Simulation summary

Formula; Symmetry; Case; Functional; Remark; Result; experiment
CdZn2SeTe2; P3m1, No. 156; uniaxial [11-20] strain of -0.75%; DFT (r2SCAN); -; volume 28.6 Å³ per atom; -
LiCu3; Pm-3m; -; WC; -; "density of states within about 0.2 eV of the Fermi level 0.309 states/eV per atom; mean Fermi velocity 7.789 10⁵ m/s; shear modulus (Hill average) 44.68 GPa; Young's modulus (Hill average) 118.6 GPa; elastic constant C11 140.6 GPa; elastic constant C12 100.9 GPa"; -
C5FeO5; C2/c, No. 15; (001) in-plane biaxial strain of +2%; HSE06+D3; doubtful: two programs disagree under rVV10; hole mass (harmonic mean over directions) 7.341 m_e; -
Ba4Ge3O10; I4/mmm, No. 139; -; DFT (PBEsol); -; volume 13.0 Å³ per atom; -
Cr4Sn; I4/m, No. 87; -; OFR2; -; volume 12.7 Å³ per atom; -
GaAlP2; P3m1; -; PET-OMat-S+D3(BJ) (machine-learned potential); -; volume 20.2 Å³ per atom; -
Sn3Ge4Si3; Imm2, No. 44; (001) in-plane biaxial strain of +1.5%; DFT (r2SCAN); -; "energy relative to the unstrained cell 3.955 meV/atom; mean in-plane stress, positive in tension 1.705 GPa"; -
NiPd4In; Cmmm; -; DFT (r2SCAN); -; bulk modulus 166 GPa; -
CdNi5; Cmmm, No. 65; -; optPBE-vdW; -; calculated band gap 0.00 eV; -
ScGe2BiTe5; P3m1; -; rev-vdW-DF2; -; volume 29.7 Å³ per atom; -
CuFeO2 (copper(I) ferrite); P6_3/mmc, No. 194; up-down-up-down spin configuration; hybrid DFT (HSE06); -; magnetic moment 0.00 μB per atom; CuFeO2 (delafossite, rhombohedral, R-3m): saturation moment per atom 1.25 μB (powder, in a saturating field, 8 K, pulsed-field magnetization)
XeF2 (xenon(II) fluoride); I4/mmm, No. 139; uniaxial [001] strain of -1.5%; HSE06+D3; -; electron effective mass 1.25 electron masses; -
BaAgCrTe3; P21/m; spins ferromagnetic; HSE03; -; calculated band gap 0.29 eV; -
SrAg2SiTe4; I222, No. 23; -; PET-MAD-S 1.6 (machine-learned potential); -; bulk modulus 32 GPa; -
YZnAl; P6_3/mmc, No. 194; (0001) in-plane biaxial strain of -3.6%; DFT (r2SCAN); -; volume 20.0 Å³ per atom; -
MnNi3Pd; I4mm, No. 107; -; MACE-MPA-0 (machine-learned potential); -; volume 12.4 Å³ per atom; -
Ga4BPAs4; Imm2, No. 44; -; GW (G₀W₀@HSE06); -; calculated band gap 1.12 eV; -
Ti4VGe3; I4/mcm, No. 140; -; N12; doubtful: it includes the strain energy of another functional's geometry; formation energy -0.79 eV per atom; -
VSnPt2S8; P3m1, No. 156; -; r2SCAN+D3(BJ); -; volume 19.4 Å³ per atom; -
MgCdSe2; I-42d; -; hybrid DFT (HSE06); -; "elastic constant C33 63.80 GPa; elastic constant C44 24.38 GPa; Poisson's ratio (Hill average) 0.347; longitudinal speed of sound in a polycrystal 4.039 km/s; transverse speed of sound in a polycrystal 1.952 km/s; elastic Debye temperature 216.3 K"; -
Al2GeTe; I-42d, No. 122; under 4 GPa; DFT (PBEsol); -; volume 25.0 Å³ per atom; -
AuVS2; R-3m, No. 166; -; PET-MAD-S 1.6 (machine-learned potential); -; "elastic constant C44 31.26 GPa; Poisson's ratio (Hill average) 0.280; longitudinal speed of sound in a polycrystal 4.644 km/s; transverse speed of sound in a polycrystal 2.569 km/s; elastic Debye temperature 329.6 K"; -
Ca8CuNi3; Pm, No. 6; -; DFT (PBEsol); -; volume 28.0 Å³ per atom; -
GeSi5; Fmm2, No. 42; -; DFT (r2SCAN); -; calculated smallest direct gap 0.552 eV; -